According to r2SCAN meta-GGA, MoNi2 (space group Cmcm) has a volume of 12.0 Å³ per atom. According to r2SCAN meta-GGA, VRh2Pt intermetallic (space group Ama2, No. 40) has a volume of 13.8 Å³ per atom. According to r2SCAN meta-GGA, rutile VO2 (space group P42/mnm) has a volume of 9.8 Å³ per atom. As measured, it has a volume of 9.77 Å³/atom (diffraction). According to HISS+SOC, La4PtCu3 intermetallic (space group Pmm2, No. 25) has a volume of 26.0 Å³ per atom. According to EAM (force field), ZrPd2Cu (space group I4/mmm) (remark: doubtful: it relaxed to a cell whose proportions differ from the given one's by over 8%) has a volume of 16.1 Å³ per atom. At the r2SCAN meta-GGA level, Ca2Zn3In (space group Cm) shows a volume of 22.3 Å³ per atom. According to MACE-MPA-0 (machine-learned potential), magnesium nickel telluride (Mg2NiTe3) (space group P6_322, No. 182) (remark: not the ground state) has a volume of 24.4 Å³ per atom. At the DFT (PBEsol) level, CdGePAs (space group Cc, No. 9) shows a volume of 23.5 Å³ per atom. At the HSE06 hybrid DFT level, rhodium platinum germanide (RhPtGe) (space group F-43m, No. 216) shows a volume of 15.7 Å³ per atom. According to r2SCAN meta-GGA, 2H-indium monoarsenide has a volume of 28.5 Å³ per atom. Experiment gives InAs (F-43m) a volume of 27.79 Å³/atom (diffraction). At the PET-MAD-S 1.6 (machine-learned potential) level, Zn4Sn3SiP8 (space group C2) shows a volume of 21.7 Å³ per atom. According to HSE06 hybrid DFT, LaAgS2O8 (space group P-3m1, No. 164) has a volume of 15.1 Å³ per atom. At the DFT (PBEsol) level, Cs2SrGe2Se4 (space group C2/m) shows a volume of 31.2 Å³ per atom. According to BEEF-vdW, titanium niobium telluride (Ti2NbTe6) (space group C2/m, No. 12) has a volume of 29.1 Å³ per atom. According to DFT (PBEsol), La8P4Se2S (space group C2/m, No. 12) has a volume of 28.0 Å³ per atom. At the r2SCAN meta-GGA level, MgPdAu6 intermetallic (space group Fmmm, No. 69) shows a volume of 17.1 Å³ per atom. According to r2SCAN meta-GGA, Ca3Mg4Sc intermetallic (space group P4/mmm, No. 123) has a volume of 29.1 Å³ per atom. At the rVV10 level, Nb2Sn3S10 (space group C2/m) shows a volume of 23.2 Å³ per atom. According to DFT (PBEsol), sodium yttrium chloride (Na3YCl6) (space group R-3, No. 148) has a volume of 26.2 Å³ per atom. When Na3YCl6 (P21/c) is measured, the volume is 25.23 Å³/atom (293 K, diffraction). According to r2SCAN meta-GGA, Mg4Ga2BiSbN8 (space group Pm, No. 6) has a volume of 13.2 Å³ per atom. According to r2SCAN+SOC, Zr2TeSe (space group Amm2, No. 38) has a volume of 22.1 Å³ per atom. According to DFT-LDA, MgHgPbSiP4 (space group I-4, No. 82) has a volume of 22.9 Å³ per atom. According to DFT (PBEsol), Sc5PtAu4 (space group P4/mmm) has a volume of 18.6 Å³ per atom. At the r2SCAN meta-GGA level, Hf4TiW intermetallic (space group Amm2, No. 38) shows a volume of 20.4 Å³ per atom.